With r²SCAN, we obtain for trigonal potassium sodium barium oxide K4Na6Ba2O7 (P-3m1) an average volume per atom of 18.0 Å³ per atom. Calculations on monoclinic Pt-Cu-Ga compound Pt3Cu2Ga (C2/m) with r²SCAN yield an average volume per atom of 14.1 Å³ per atom. As measured, BaSi2 (P-3m1) has a volume of 25.20 Å³/atom (diffraction). With r2SCAN+rVV10, we obtain for trigonal BaSi2 (P-3m1) (NSP calculation) an average volume per atom of 25.2 Å³ per atom. Calculations on Sc3GaO6 (R-3) with PBE0 yield an average volume per atom of 11.3 Å³ per atom. Calculations on rhombohedral magnesium gallium telluride MgGa2Te4 (R-3m) with vdW-DF3-opt2 yield an average volume per atom of 31.0 Å³ per atom. With GGA-PBE, we obtain for BaBe2As2 (I4/mmm) (no spin) an average volume per atom of 19.9 Å³ per atom. With r²SCAN, we obtain for orthorhombic potassium copper zirconium sulfide KCuZrS3 (Cmcm) an average volume per atom of 21.6 Å³ per atom. With r2SCAN+rVV10, we obtain for rhombohedral cesium palladium telluride CsPd3Te2 (R-3m) an average volume per atom of 29.3 Å³ per atom. With r2SCAN+rVV10, we obtain for KAgCa2Cl6 (Pmc21) an average volume per atom of 26.0 Å³ per atom. With r²SCAN, we obtain for monoclinic barium mercury fluoride BaHgF4 (C2/m) an average volume per atom of 17.3 Å³ per atom. With r²SCAN, we obtain for pyroxene-type BiGaO3 an average volume per atom of 13.9 Å³ per atom. With BEEF-vdW, we obtain for tetragonal barium cerium nitride BaCeN2 (P4/nmm) an average volume per atom of 21.5 Å³ per atom. With r2SCAN+rVV10, we obtain for LuAlO3 (P63/mmc) an average volume per atom of 11.2 Å³ per atom. With r²SCAN, we obtain for tetragonal lanthanum platinum boride LaPt3B (P4mm) an average volume per atom of 16.8 Å³ per atom. Calculations on CaBe2As2 (I4/mmm) with r2SCAN+rVV10 yield an average volume per atom of 17.2 Å³ per atom. With r²SCAN, we obtain for orthorhombic BaCaSiSeS3 (Pnma) an average volume per atom of 28.2 Å³ per atom.